* Cu2 Te4 W1 (space group I-42m): HSE06 theoretical electronic band gap 1.2 eV
* Be1 O6 Sc2 Si1 (space group P2_1/c): r²SCAN theoretical electronic band gap 5.1 eV
* In2GaAlP4 (space group I-4): HSE06 theoretical electronic band gap 2.3 eV [lab value: Al0.25Ga0.25In0.5P (alloy, F-43m): band gap = 2.25 eV (disordered alloy, at direct-indirect crossover composition)]
* Hf3N4 (hafnium(IV) nitride) (space group Pnma): PBEsol theoretical electronic band gap 0.1 eV [lab value: Hf3N4 (I-43d): band gap = 1.8 eV (at an unstated temperature, by x-ray absorption and emission)]
* wurtzite GaSb (space group P63mc): HSE06 theoretical electronic band gap 0.7 eV [lab value: GaSb (P63mc): band gap = 0.84 eV (nanostructure, monochromated valence EELS onset)]
* Be3 Te4 Zn1 (space group P-43m): HSEsol theoretical electronic band gap 2.6 eV
* Ca7 O48 Po1 Ta16 (space group Cm): r2SCANh theoretical electronic band gap 1.5 eV
* Be4 N2 S1 (space group Fd-3m): HSE06 theoretical electronic band gap 4.7 eV